Pr2W2O9 (P21/c): calculated and measured properties

### Density
| source | value | notes |
|---|---|---|
| HSE06 | 7.76 g/cm³ | calculated |
| lab | 7690 kg/m³, or 7.69 g/cm³ | - |

### Volume
| source | value | notes |
|---|---|---|
| HSE06 | 13.06 Å³/atom | calculated |
| r²SCAN | 13.07 Å³/atom | calculated |
| lab | 12.95 Å³/atom | diffraction |